DFT results

## ScBN<sub>2</sub> in P3m1
hybrid DFT (HSE06) results
calculated band gap: 2.45 eV

## rutile hafnium dioxide in P4<sub>2</sub>/mnm
PET-MAD-S 1.6+D3(BJ) (machine-learned potential) results
volume: 12.5 Å³ per atom
measured: HfO2 (P21/c): volume 11.53 Å³/atom (diffraction)

## Mn<sub>3</sub>Sn in I4/mmm, +3.6% biaxial strain in the (001) plane
MS2 results
density of states within about 0.2 eV of the Fermi level: 0.525 states/eV per atom
mean Fermi velocity: 3.233 10⁵ m/s
spin polarisation near the Fermi level: -63.59 %
largest spin moment on one atom: 3.515 μB
measured: unstrained Mn3Sn (P63/mmc): ordered moment 3 μB (for Mn, by neutron diffraction)

## MgSnO<sub>2</sub> in P4mm, at 6 GPa
PBE+D3(BJ) results
change in volume: -15.36 %

## Al<sub>3</sub>PAs<sub>2</sub> in I-4m2
MACE-MPA-0 (machine-learned potential) results
remark: without LO-TO splitting
highest zone-center phonon: 400 cm⁻¹

## LaYH<sub>6</sub>O<sub>6</sub> in P-6, -2.4% biaxial strain in the (0001) plane
DFT (PBE) results
hole mass (harmonic mean over directions): 1.015 m_e

## ordered SnSe<sub>0.25</sub>Te<sub>0.75</sub> in P4/mmm, -1.5% biaxial strain in the (001) plane
DFT (PBEsol) results
volume: 29.0 Å³ per atom

## layered Li<sub>2</sub>MnO<sub>3</sub>, -1.5% biaxial strain in the (001) plane
DFT (LDA) results
longest distance from O to its first shell of neighbours: 2.079 Å
strain normal to the (001) plane: 0.706 %

## AgAlSTe in R3m
DFT (PBEsol) results
density: 6.043 g/cm³
mean distance to the nearest neighbour: 2.638 Å
lattice constant a: 3.748 Å
lattice constant c: 19.95 Å
mean distance from the Al site to its 6 nearest neighbours: 2.637 Å

## NiO (nickel monoxide) in R-3m, -2% uniaxial strain along [11-20]
rigid-ion Morse (force field) results
energy relative to the unstrained cell: 3.486 meV/atom
uniaxial stress, positive in tension: -6.145 GPa

## LaAu<sub>3</sub>SiAl in P2/m
RPBE results
density of states within about 0.2 eV of the Fermi level: 0.378 states/eV per atom

## vacancy-ordered double perovskite K2PtBr6 in Fm-3m
DFT (PBE) results
remark: doubtful
mean electronic relative permittivity: 3.908
long-wavelength refractive index (mean over directions): 1.977

## Ga<sub>4</sub>B<sub>3</sub>Sb<sub>7</sub> in R3m
DFT (r2SCAN) results
volume: 24.1 Å³ per atom

## MgCdZn<sub>4</sub>O<sub>6</sub> in P3m1
DFT (PBE) results
remark: doubtful: it includes the strain energy of another functional's geometry
formation energy: -1.52 eV per atom

## YErV<sub>2</sub>O<sub>8</sub> in I-4, +1.5% biaxial strain in the (001) plane
DFT (PBEsol) results
magnetic moment: 0.25 μB per atom

## ZrTiSi2 in Pmn21, -1.5% biaxial strain in the (001) plane
PET-OMAD-S (machine-learned potential) results
energy relative to the unstrained cell: 7.020 meV/atom
mean in-plane stress, positive in tension: -4.849 GPa

## PbGeBiAs in R3m, -1.5% biaxial strain in the (10-10) plane
rev-vdW-DF2 results
density of states within about 0.2 eV of the Fermi level: 0.357 states/eV per atom
mean Fermi velocity: 9.619 10⁵ m/s
energy relative to the unstrained cell: 3.988 meV/atom
mean in-plane stress, positive in tension: -1.537 GPa

## Ti<sub>2</sub>GaP<sub>3</sub> in P-6m2
DFT (PBE) results
remark: doubtful
density of states within about 0.2 eV of the Fermi level: 0.338 states/eV per atom

## 8H-carborundum, +1.6% biaxial strain in the (10-10) plane
HSE06@PBE results
calculated smallest direct gap: 3.835 eV
measured: unstrained SiC (cubic, F-43m): smallest direct gap 6.0 eV (300 K)

## Ge<sub>2</sub>SiN<sub>4</sub> in Pm, +2% uniaxial strain along [010]
DFT (LDA) results
volume: 11.6 Å³ per atom

## Gd<sub>3</sub>Mn<sub>2</sub>C<sub>6</sub> in P6<sub>3</sub>/m
PBE+U results
largest spin moment on one atom: 6.910 μB

## Ge<sub>3</sub>Si<sub>3</sub>P<sub>4</sub>As<sub>2</sub>, 2D sheet
r2SCAN+D3(BJ) results
calculated smallest direct gap: 2.126 eV

## Al<sub>2</sub>Sn<sub>2</sub>O<sub>7</sub> in C2/m
MACE-MPA-0 (machine-learned potential) results
volume: 13.1 Å³ per atom

## Ni<sub>2</sub>TiAl in Fm-3m
PET-OMat-S (machine-learned potential) results
remark: without LO-TO splitting
highest zone-center phonon: 316 cm⁻¹

## Zr2Br5Cl3 in P1, +2.4% biaxial strain in the (010) plane
PBE+D3(BJ) results
lattice constant a: 6.522 Å
lattice constant b: 6.479 Å
lattice constant c: 7.948 Å
density: 3.569 g/cm³
mean distance to the nearest neighbour: 2.495 Å
shortest distance from Cl to its first shell of neighbours: 2.332 Å

## Sc<sub>2</sub>In<sub>2</sub>AlN<sub>5</sub> in Imm2, +6.75% shear strain between [100] and [010]
SevenNet-0 (machine-learned potential) results
energy relative to the unstrained cell: 18.11 meV/atom
shear stress: 7.427 GPa

## HfSSe, 2D sheet
DFT (PBE) results
hole mass (harmonic mean over directions): 0.197 m_e

## SnZnHgTe<sub>3</sub> in Imm2
revPBE+D3(BJ) results
calculated smallest direct gap: 0.727 eV

## NaCuAs in P6<sub>3</sub>/mmc
DFT (PBE) results
density: 4.212 g/cm³
mean distance to the nearest neighbour: 2.640 Å
lattice constant a: 4.056 Å
lattice constant c: 8.937 Å
mean distance from the Cu site to its 3 nearest neighbours: 2.341 Å

## Cd3ZnO4 in C2/m
hybrid DFT (HSE06) results
calculated smallest direct gap: 1.017 eV
measured: Cd3ZnO4 (alloy, Fm-3m): optical gap 2.8 eV

## MoZrTaS<sub>6</sub>, 2D sheet, on the lattice of MoZrTaSe6
DFT (PBE) results
density of states within about 0.2 eV of the Fermi level: 0.442 states/eV per atom
largest spin moment on one atom: 1.670 μB

## HfNbCN in P4/mmm, +1.5% biaxial strain in the (001) plane, other dimensions held
SevenNet-0 (machine-learned potential) results
energy relative to the unstrained cell: 11.52 meV/atom
mean in-plane stress, positive in tension: 10.18 GPa